DFT results

γ''-Ni<sub>3</sub>Nb, -0.5% [110] uniaxial strain by r2SCAN+SOC → V/N 12.0 Å³ per atom; vs experiment: unstrained Ni3Nb (I4/mmm): volume 12.14 Å³/atom (diffraction)
LaLiS<sub>2</sub> in R3m, rhombohedral by TASK → effective mass of electrons 1.14 m0
BeS in P42/mnm, -0.5% uniaxial strain along [001] by SevenNet-l3i5 (machine-learned potential) → V/N 15.1 Å³ per atom
Al<sub>6</sub>P<sub>3</sub>SbAs<sub>2</sub> in Cm, monoclinic by MACE-MPA-0 (machine-learned potential) → Debye characteristic temperature from elastic data 394.7 K
InSbS<sub>3</sub> in Cmc2<sub>1</sub>, orthorhombic, +2.4% strain along [010], no Poisson relaxation by PET-OMat-S+D3(BJ) (machine-learned potential) (remark: without LO-TO splitting) → highest optical phonon frequency at Γ 313 cm^-1
SnCuY<sub>3</sub>S<sub>7</sub> in P6<sub>3</sub>, hexagonal, (0001) biaxial strain, ε = +2% by DFT (r2SCAN) → strain energy 4.988 meV per atom, average of the two in-plane principal stresses (tension taken as positive) 1.823 GPa
Sn<sub>3</sub>SeS<sub>5</sub> in P3m1, trigonal, (0001) biaxial strain, ε = -0.75% by r2SCAN+D3(BJ) → calculated VBM–CBM gap 1.09 eV
ZnHg<sub>2</sub>Cd<sub>2</sub>Te<sub>5</sub> in R3m, rhombohedral by HISS → calculated min. direct gap 0.962 eV
PtSnTiSe<sub>6</sub> in P312, trigonal by PBEsol+DMFT → maximum long-time d-shell magnetic moment in the paramagnetic phase 0.068 μB, max. instantaneous d moment 1.419 μB
Mo<sub>7</sub>Al in P4/mmm, tetragonal by r2SCAN+D3(BJ)+SOC → density of states N(E) averaged over approximately E<sub>F</sub> ± 0.2 eV 0.709 states/eV per atom
PdPt<sub>8</sub> in I4/mmm, tetragonal by GFN1-xTB (tight binding) (remark: without LO-TO splitting) → highest optical phonon frequency at Γ 145 cm^-1
Cd<sub>5</sub>Sr in P6/mmm, hexagonal by PET-OMAD-S (machine-learned potential) → incompressibility 39 GPa
GaCo<sub>3</sub> in I4/mmm, tetragonal by DFT (r2SCAN) → calculated VBM–CBM gap 0.00 eV
CaSr<sub>3</sub>O<sub>4</sub> in Pm-3m, cubic, +0.5% [001] uniaxial strain by hybrid DFT (HSE06) → density 4.617 g/cm³, mean NN distance 2.540 Å, minimum first-shell distance around Ca 2.540 Å, longest Ca–X distance (X = first-shell neighbor) 2.556 Å, mean transverse strain ε<sub>trans</sub> -0.120 %
W<sub>3</sub>V in I4/mmm, tetragonal by PBEsol+DMFT → calculated VBM–CBM gap 0.00 eV
Sr2AgCd in Amm2, on the lattice of Sr2AgZn by PET-OMAD-S (machine-learned potential) (remark: without LO-TO splitting) → highest optical phonon frequency at Γ 138 cm^-1